{"formula": "ordered In0.75Ga0.25Te0.5S0.5", "sg": "P3m1, No. 156", "xc": "r2SCAN+D3(BJ)", "conduction-band effective mass [m_e]": 0.21}
{"formula": "SnO2", "case": "sheet, two layers, turned 180°, O over Sn", "xc": "PBE+D3(BJ)", "calculated lowest direct bandgap [eV]": 2.567}
{"formula": "S2W", "case": "nanosheet", "xc": "SCAN", "ionization potential [eV]": 5.9}
{"formula": "CoCuNi", "sg": "P3m1, No. 156", "xc": "DFT (LDA)", "remark": "doubtful: it includes the strain energy of another functional's geometry", "heat of formation [eV/atom]": 0.1}
{"formula": "HfTaCN", "sg": "R3m", "xc": "PET-OMat-S (machine-learned potential)", "heat of formation [eV/atom]": -1.2}
{"formula": "ordered NaGa0.5Al0.5O2", "sg": "P-3m1, No. 164", "xc": "MACE-MPA-0 (machine-learned potential)", "highest Gamma-point phonon wavenumber of the calculated cell [cm-1]": 656.8}
{"formula": "GaSe", "case": "nanosheet, bilayer, 180° twist, Se on top of Se", "xc": "rVV10", "ionization potential [eV]": 5.7}
{"formula": "Al2As2GaN2Sb", "sg": "P3m1, No. 156", "case": "2/2 SL", "xc": "DFT-PBEsol", "heat of formation [eV/atom]": -0.1}
{"formula": "CSSiSn", "case": "nanosheet", "xc": "LAK", "remark": "doubtful: it includes the strain energy of another functional's geometry", "heat of formation [eV/atom]": 0.3}
{"formula": "ordered ZrTa0.5Nb0.5N2", "sg": "Cm, No. 8", "case": "1/1 SL", "xc": "PET-OMAD-S (machine-learned potential)", "isotropic shear modulus μ (Hill approximation) [GPa]": 149.4, "VRH Young's modulus [GPa]": 377.4, "highest Gamma-point phonon wavenumber of the calculated cell [cm-1]": 653.4, "VRH Poisson's ratio": 0.264, "longitudinal acoustic velocity (polycrystalline average) [km/s]": 6.945, "S-wave velocity of the polycrystalline material [km/s]": 3.936}
{"formula": "Cu3IrPt2", "sg": "P3m1, No. 156", "xc": "SevenNet-0 (machine-learned potential)", "heat of formation [eV/atom]": 0.0}
{"formula": "O2Pt", "case": "nanosheet, parallel bilayer, O-on-O stacking", "xc": "HSE06@PBE", "calculated lowest direct bandgap [eV]": 3.533}
{"formula": "TiWAl2Co2", "sg": "P-4m2", "case": "2 + 2 superlattice", "xc": "EAM (force field)", "bulk modulus [GPa]": 148}
{"formula": "ordered Cd0.5Zn0.5S0.5Se0.5", "sg": "P3m1, No. 156", "xc": "DFT (LDA)", "remark": "doubtful: it includes the strain energy of another functional's geometry", "heat of formation [eV/atom]": -0.7}
{"formula": "ordered Ta0.5Nb0.5WGeSi3", "sg": "Pm, No. 6", "case": "1/1 SL", "xc": "DFT-r2SCAN", "ρ_calc [g/cc]": 9.200, "mean distance to the closest neighbouring atom [angstrom]": 2.639, "unit-cell parameter a [angstrom]": 6.556, "b-axis length [angstrom]": 3.266, "cell length c [angstrom]": 8.684, "lattice angle β of the conventional cell [deg]": 112.0}
{"formula": "S2Zr", "case": "nanosheet, parallel bilayer, S-on-Zr stacking", "xc": "PET-MAD-S 1.6+D3(BJ) (machine-learned potential)", "interlayer binding energy of the bilayer [J m⁻²]": 0.315}
{"formula": "chalcopyrite AgInSe2", "sg": "I-42d", "lab value": "volume 27.27 Å³/atom (diffraction)", "xc": "PET-OMat-S+D3(BJ) (machine-learned potential)", "volume [Å³ per atom]": 28}
{"formula": "MoNbNi6", "sg": "Pmm2, No. 25", "case": "1/1 SL", "xc": "PET-OMat-S (machine-learned potential)", "volume [Å³ per atom]": 12}
{"formula": "AlInN6Sc4", "sg": "Pmmm, No. 47", "case": "1/1 SL", "xc": "PET-OMAD-S (machine-learned potential)", "isotropic shear modulus μ (Hill approximation) [GPa]": 132.5, "VRH Young's modulus [GPa]": 326.1, "VRH Poisson's ratio": 0.231, "longitudinal acoustic velocity (polycrystalline average) [km/s]": 8.598, "S-wave velocity of the polycrystalline material [km/s]": 5.087, "Debye characteristic temperature from elastic data [K]": 755.2}
{"formula": "O4SnTi", "sg": "Cmmm, No. 65", "case": "1/1 SL", "xc": "PET-OMat-S (machine-learned potential)", "volume [Å³ per atom]": 12}
{"formula": "MoWGe2Si2", "sg": "Aem2", "case": "2 + 2 superlattice", "xc": "MACE-MPA-0 (machine-learned potential)", "isotropic shear modulus μ (Hill approximation) [GPa]": 146.9, "VRH Young's modulus [GPa]": 354.4}
{"formula": "CHgMn6NZn", "sg": "P4/mmm, No. 123", "case": "2/2 SL", "xc": "MACE-MPA-0 (machine-learned potential)", "heat of formation [eV/atom]": -0.1}
{"formula": "Sc2SeTe2", "case": "nanosheet, parallel bilayer, Te-on-Se stacking", "xc": "PBE+D3(BJ)", "unit-cell parameter a [angstrom]": 4.005, "mean distance to the closest neighbouring atom [angstrom]": 2.775, "separation of the outermost nuclei along the surface normal [angstrom]": 17.05, "center-to-center interlayer distance [angstrom]": 10.34}
{"formula": "Ge2SbScSe5", "case": "sheet, two layers, turned 180°, Se over a deeper Se", "xc": "rev-vdW-DF2", "remark": "doubtful", "interlayer binding energy of the bilayer [J m⁻²]": 0.292}
{"formula": "ordered PbSnSTe0.5Se0.5", "sg": "Pm, No. 6", "case": "1/1 SL", "xc": "HSE03", "remark": "doubtful: the step to a band edge, which was taken from another method's bands, may not hold here", "calculated Eg [eV]": 0.0}
{"formula": "CuGeO2", "sg": "P3m1", "xc": "MS2", "largest on-site spin moment [μ_B]": 0.213}
{"formula": "FeSSe", "sg": "P2/m, No. 10", "case": "1/1 SL", "xc": "DFT-PBEsol", "ρ_calc [g/cc]": 6.347, "mean distance to the closest neighbouring atom [angstrom]": 2.255, "unit-cell parameter a [angstrom]": 4.580, "b-axis length [angstrom]": 3.452, "cell length c [angstrom]": 5.530, "lattice angle β of the conventional cell [deg]": 92.54}
{"formula": "Li2HfTa", "sg": "Pmm2", "xc": "RPBE", "calculated Eg [eV]": 0.0}
{"formula": "AlCu2O4Sc", "sg": "P-6m2, No. 187", "case": "2/2 SL", "xc": "DFT-PBEsol", "calculated Eg [eV]": 1.9}
{"formula": "Sn4SSeTe2", "sg": "Pm", "xc": "rev-vdW-DF2", "volume [Å³ per atom]": 29}
{"formula": "Te2Ti", "case": "nanosheet, parallel bilayer, Te-on-Ti stacking", "xc": "PBE+D3(BJ)", "work function Φ [eV]": 4.8}
{"formula": "AsBaNi2P", "sg": "Cmmm, No. 65", "case": "1/1 SL", "xc": "MACE-MPA-0 (machine-learned potential)", "bulk modulus [GPa]": 64}